Q: What does TM give for Co6 Rh1 [C2/m] ((001) biaxial strain, ε = +1.5%)?
A: The DOS near EF (about ±0.2 eV) is 1.049 states/eV per atom, the spin polarization near the Fermi level is -67.84 % and the maximum site-projected spin moment is 1.825 Bohr magnetons.

Task: estimate the WC result for Ag1 Hg1 I1 S1 [Pmma] ((001) biaxial strain, ε = +1.6%).
Answer: electron band mass 0.24 mₑ

Q: What does SOGGA give for L10 CoPt [P4/mmm] (parallel spin alignment)?
A: The DOS near EF (about ±0.4 eV) is 1.172 states/eV per atom, the spin polarization near the Fermi level is -52.02 % and the maximum site-projected spin moment is 1.812 Bohr magnetons.
Experiment gives CoPt (P4/mmm) an ordered moment of 1.7 μB (for Co, on a powder).

Q: What does DFT (r2SCAN) give for Al1 Ir1 Li1 Ta1 [F-43m]?
A: The calculated bandgap energy is 0.67 eV.

Q: What does PET-OMat-S (machine-learned potential) give for Ag1 Bi1 Sn1 [Cm]?
A: The ΔEf is 0.05 eV per atom.

Q: What does rev-vdW-DF2 give for Hf4 S4 Se6 W1 [P3m1]?
A: The cell volume per atom is 22.7 A^3/atom.

Task: estimate the DFT (PBEsol) result for Cu4 Nb1 Rh1 [F-43m].
Answer: cell volume per atom 12.5 A^3/atom

Q: What does DFT (r2SCAN) give for Cs1 F6 Ir1 [R-3m] (remark: doubtful)?
A: The calculated bandgap energy is 0.00 eV.

Q: What does r²SCAN0 give for C7H8Cl2O4 [C2] (pressurized to 8 GPa)?
A: The calculated direct band gap is 6.203 eV.

Q: What does HISS+SOC give for C4H4N6Te5 [P21/c]?
A: The electron band mass is 2.99 mₑ.

Task: estimate the TM result for D022 NbPd3.
Answer: power reflection coefficient at 589 nm 54.50 %, 589 nm refractive index 5.028, k at 589 nm 2.804, 193 nm refractive index 0.874 and k at 193 nm 2.296

Q: What does MACE-MPA-0 (machine-learned potential) give for Au1 C2 Ge1 Mo4 [P-6m2]?
A: The elastic stiffness constant C44 is 74.54 GPa, the Voigt-Reuss-Hill Poisson ratio ν_VRH is 0.337, the longitudinal acoustic velocity (polycrystalline average) is 5.125 km/s, the transverse acoustic velocity vT in polycrystalline form is 2.542 km/s and the Debye temperature from elastic constants is 358.5 K.

Q: What does HSEsol give for Au5 Ge1 Pb1 [P4/mmm]?
A: The DOS near EF (about ±0.2 eV) is 0.270 states/eV per atom, the G_VRH is 10.01 GPa, the polycrystalline Young's modulus (Hill) is 29.17 GPa, the elastic stiffness constant C11 is 128.1 GPa, the elastic stiffness constant C12 is 98.41 GPa and the elastic stiffness constant C13 is 102.8 GPa.

Task: estimate the hybrid DFT (HSE06) result for Ba3 Cu6 Ge2 Si1 [C2/m] (C2/m-ordered, unlike-pair fraction 56%).
Answer: calculated bandgap energy 0.00 eV

Q: What does M11 give for MgIn2Se4 (magnesium indium selenide) [I422] (pressurized to 4 GPa)?
A: The threshold energy for strong absorption (10 per micrometer) is 6.263 eV, the power reflection coefficient at 589 nm is 14.75 %, the 589 nm refractive index is 2.247, the k at 589 nm is 0.000, the 193 nm refractive index is 2.851 and the k at 193 nm is 0.170.

Q: What does DFT (PBEsol) give for InGa3Al3Sb7 [R3m]?
A: The cell volume per atom is 29.7 A^3/atom.

Task: estimate the DFT (r2SCAN) result for Ir1 K1 S2 [P63/mmc].
Answer: ΔEf -0.89 eV per atom

Q: What does hybrid DFT (HSE06) give for SrNiSO6 [P312] (-0.5% biaxial strain in the (0001) plane)?
A: The cell volume per atom is 11.2 A^3/atom.

Q: What does DFT (PBEsol) give for Fe1 Ga1 Ir1 Mn1 [F-43m]?
A: The ΔEf is -0.14 eV per atom.

Task: estimate the TASK result for CrAsS4 [C2/m] (started as C2/m (form 1)).
Answer: maximum site-projected spin moment 3.271 Bohr magnetons

Q: What does DFT (r2SCAN) give for WRu2Ni3Al4 [P4mm] (+3% uniaxial strain along [110])?
A: The calculated bandgap energy is 0.00 eV.

Q: What does DFT (PBEsol) give for Rb3K2AgSb2 [R-3m] (remark: doubtful)?
A: The harmonic mean of the directional hole effective masses is 0.977 mₑ.

Q: What does DFT (PBEsol) give for In2Te5 (diindium pentatelluride) [C2/m]?
A: The calculated density is 6.698 g/cc, the mean nearest-neighbour distance is 3.013 Å, the lattice parameter a is 11.33 Å, the unit-cell parameter b is 8.347 Å, the unit cell dimension c is 4.776 Å and the ∠(a, c) of the conventional cell is 107.7 °.

Task: estimate the HSE06+D3 result for C8H8N18O8 [P-1] ((001) biaxial strain, ε = +2%).
Answer: cell volume per atom 10.6 A^3/atom
In experiments on unstrained C8H8N18O8 (P-1), the volume is 10.31 Å³/atom (85 K, diffraction).